[hybrid DFT (HSE06)] Ba3Sc2F12 (barium scandium fluoride) in P4/mbm: calculated energy band gap = 8.61 eV
[r2SCAN0] AlY2Te2I5 in C2/m: calculated energy band gap = 3.81 eV
[DFT (r2SCAN)] Ba2Te (barium telluride) in Pnma: calculated energy band gap = 0.00 eV
[G0W0 with spin-orbit coupling] intermetallic K2CaBi2 in P4/mbm: calculated energy band gap = 0.40 eV
[hybrid DFT (HSE06)] MgZn7Se8 (magnesium zinc selenide) in F-43m: calculated energy band gap = 2.42 eV
[hybrid DFT (HSE06)] BaS2 (barium sulfide) in Cmce: calculated energy band gap = 2.96 eV [experiment: BaS2 (C2/c): band gap = 2.72 eV (nanostructure, diffuse reflectance)]
[DFT (r2SCAN)] intermetallic ZrPd2Pt in Cmcm: calculated energy band gap = 0.00 eV
[HSE06+D3] IrB (iridium boride) in F-43m: calculated energy band gap = 0.56 eV